Within BLYP, Hf2RhV3 [R-3m] is found to have a density of states within about 0.2 eV of the Fermi level of 0.794 states/eV per atom.
YSc2AlN4 [C2/m] (+2% biaxial strain in the (010) plane) was studied in MACE-MPA-0 (machine-learned potential), where its energy relative to the unstrained cell equals 11.11 meV/atom and its mean in-plane stress, positive in tension equals 7.410 GPa.
GaLa2O6Sc [C2/m] was studied in HSE06 hybrid DFT, where its theoretical smallest direct gap equals 5.759 eV and its hole mass (harmonic mean over directions) equals 1.202 m_e.
ordered CGe0.5Si0.5 [R3m] (-3% biaxial strain in the (0001) plane, other dimensions held) was studied in GFN1-xTB (tight binding), where its density of states within about 0.2 eV of the Fermi level equals 0.259 states/eV per atom.
Ba2NbO6Sc [Amm2] (-4.5% biaxial strain in the (010) plane, other dimensions held) was studied in WC, where its hole mass (harmonic mean over directions) equals 0.774 m_e.
Within TPSS, wolframite-type ScNbO4 [P2/c] (remark: doubtful: it includes the strain energy of another functional's geometry) is found to have a formation energy of -3.13 eV per atom.
Within PET-OMat-S (machine-learned potential), Al10CuNi8Rh [I4/mmm] (+1.5% biaxial strain in the (001) plane) is found to have a volume of 12.4 Å³ per atom.
AuCo2CuSn4 [P-3m1] was studied in PET-OMat-S (machine-learned potential) (remark: without LO-TO splitting), where its highest zone-center phonon frequency equals 228 cm⁻¹.
CdCu2Nd2 [Immm] was studied in PET-OMat-S (machine-learned potential), where its shear modulus (Hill average) equals 19.69 GPa, its Young's modulus (Hill average) equals 53.26 GPa, its Poisson's ratio (Hill average) equals 0.352, its longitudinal speed of sound in a polycrystal equals 3.348 km/s, its transverse speed of sound in a polycrystal equals 1.598 km/s and its elastic Debye temperature equals 188.9 K.
Within HSE06 hybrid DFT, Mg2SeTe3Zn2 [P3m1] is found to have a theoretical band gap of 2.41 eV.
β-Si3N4 [P63/m] (-2.4% uniaxial strain along [0001], other dimensions held) was studied in DFT (PBEsol) (remark: without LO-TO splitting), where its highest zone-center phonon frequency equals 1075 cm⁻¹. When unstrained Si3N4 (P63/m) is measured, the highest zone-centre phonon is 1047 cm⁻¹ (Raman).
CdMgPbS4Sn [I-4] was studied in PET-OMat-S (machine-learned potential), where its formation energy equals -0.61 eV per atom.
Within r2SCAN meta-GGA, Ga2InN6Sc3 [Amm2] (-1% biaxial strain in the (001) plane) is found to have a hole mass (harmonic mean over directions) of 0.265 m_e, an energy relative to the unstrained cell of 1.924 meV/atom and a mean in-plane stress, positive in tension of -2.246 GPa.
C18H14O2Se2 [P-1] (+1.5% biaxial strain in the (001) plane) was studied in AK13 (remark: doubtful), where its mean electron effective mass equals 1.99 electron masses.
Within r2SCAN meta-GGA, FeRuGa [P21/m] is found to have a net magnetic moment of 0.94 μB per atom.
Within OFR2, Au4Ni3 [I4/mmm] (+2.4% uniaxial strain along [100]) is found to have a density of states within about 0.2 eV of the Fermi level of 0.851 states/eV per atom, a spin polarisation near the Fermi level of -34.03 % and a largest spin moment on one atom of 0.521 μB.
Within DFT (PBEsol), AgBaBi [P6_3/mmc] is found to have a volume of 31.9 Å³ per atom. In experiments on it, the volume is 32.39 Å³/atom (diffraction).
Within DFT (PBEsol), semseyite (Pb9S21Sb8) (+3.38% shear strain between [100] and [010]) is found to have a lowest optical phonon at the zone centre (negative if imaginary) of 11.24 cm⁻¹.
Within r2SCAN meta-GGA, HfNi2Si2 [I4/mmm] (-0.5% uniaxial strain along [110]) is found to have a density of states within about 0.2 eV of the Fermi level of 0.493 states/eV per atom, an energy relative to the unstrained cell of 0.241 meV/atom and a uniaxial stress, positive in tension of -1.048 GPa.
Within DFT (PBEsol), FeHf2N [P6_3/mmc] (remark: without LO-TO splitting) is found to have a highest zone-center phonon frequency of 524 cm⁻¹.
Within DFT (PBEsol), fcc Ru (+1% biaxial strain in the (111) plane) is found to have a density of states within about 0.2 eV of the Fermi level of 1.075 states/eV per atom, a mean Fermi velocity of 6.793 10⁵ m/s, an energy relative to the unstrained cell of 5.707 meV/atom and a mean in-plane stress, positive in tension of 7.145 GPa.
VCu2 [Immm] was studied in OFR2 (remark: doubtful: it includes the strain energy of another functional's geometry), where its formation energy equals 0.12 eV per atom.
CdLi2S3SiTe [Cm] was studied in HSE06 hybrid DFT, where its theoretical smallest direct gap equals 2.931 eV and its hole mass (harmonic mean over directions) equals 0.977 m_e.
Within r2SCAN meta-GGA, Dy2Pt5Si2 [P4/mmm] is found to have a net magnetic moment of 1.07 μB per atom.
Within PET-OMat-S (machine-learned potential), HfTaMn2 [Fm-3m] is found to have a volume of 15.0 Å³ per atom.
Within rev-vdW-DF2, ZrVSe4 [P2/m] is found to have a density of states within about 0.2 eV of the Fermi level of 0.539 states/eV per atom, a spin polarisation near the Fermi level of 70.74 % and a largest spin moment on one atom of 1.168 μB.
CCrFe2Sn [P4/mmm] was studied in r2SCAN meta-GGA, where its bulk modulus equals 136 GPa.
Cs2SiH6 [Fm-3m] (-1% uniaxial strain along [001]) was studied in HSE06 hybrid DFT, where its mean electron effective mass equals 0.43 electron masses.
Ba2RhZnSe6 [Fm-3m] was studied in BLYP, where its theoretical band gap equals 0.00 eV.
VMoB2 [Cc] was studied in DFT (PBEsol), where its volume equals 9.6 Å³ per atom.
Within optB88-vdW, BaPb3 [R-3m] (+0.8% biaxial strain in the (0001) plane) is found to have a density of states within about 0.4 eV of the Fermi level of 0.533 states/eV per atom, an energy relative to the unstrained cell of 0.777 meV/atom and a mean in-plane stress, positive in tension of 0.407 GPa.
Within r2SCAN meta-GGA, Al2CoFe4 [R-3m] (remark: doubtful: it includes the strain energy of another functional's geometry) is found to have a formation energy of -0.17 eV per atom.